DFT results

PET-MAD-S 1.6 (machine-learned potential) run on orthorhombic SrGe6N8 (space group Imm2, No. 44) finished: formation energy per atom = -0.4 eV atom⁻¹
MACE-MPA-0 (machine-learned potential) run on rhombohedral MnV3NbTa (space group R3m, No. 160) finished: elastic stiffness c44 = 86.46 GPa
PBE+D3 run on trigonal lutetium trifluoride (space group P-3c1, No. 165), uniaxial strain ε = +1.2% along [0001] (remark: doubtful) finished: hole effective mass (harmonic mean over directions) = 3.135 mₑ
GGA-PBE run on rhombohedral gallium(III) phosphide (space group R-3m, No. 166) finished: cell volume per atom = 21 Å3/atom; vs experiment: GaP (F-43m): volume = 20.24 Å³/atom (diffraction)
GGA-PBEsol run on rhombohedral GeSi7 (space group R3, No. 146), shear strain of +1.12% between the [1-100] and [0001] directions finished: calculated band-gap energy = 0.0 eV
r²SCAN run on rhombohedral Al3Sc4N7 (space group R-3m, No. 166), -2% (0001) biaxial strain finished: cell volume per atom = 10 Å3/atom
GGA-PBEsol run on monoclinic Bi2In2Li3 (space group C2/m, No. 12) finished: cell volume per atom = 23 Å3/atom
PET-MAD-S 1.6 (machine-learned potential) run on monoclinic Zr6HfCN6 (space group Cm, No. 8) finished: Voigt–Reuss–Hill shear modulus = 141.6 GPa, Hill Young's modulus E_H = 346.2 GPa
SevenNet-l3i5 (machine-learned potential) run on rhombohedral ScBN2 (space group R3m, No. 160) finished: elastic stiffness c11 = 203.1 GPa, elastic stiffness c12 = 172.1 GPa, elastic stiffness c13 = 103.6 GPa, elastic stiffness c33 = 386.0 GPa, elastic stiffness c44 = -102.0 GPa
r²SCAN run on trigonal Ge5Si3 (space group P3m1, No. 156) finished: formation energy per atom = 0.0 eV atom⁻¹
r²SCAN run on Sn2GeSi (space group Pmm2) (remark: doubtful) finished: mean density of states in a window of roughly ±0.2 eV centred on E_F = 0.030 states/eV per atom
MACE-MPA-0 (machine-learned potential) run on monoclinic Sn2PbBaO6 (space group Pm, No. 6) finished: formation energy per atom = -1.9 eV atom⁻¹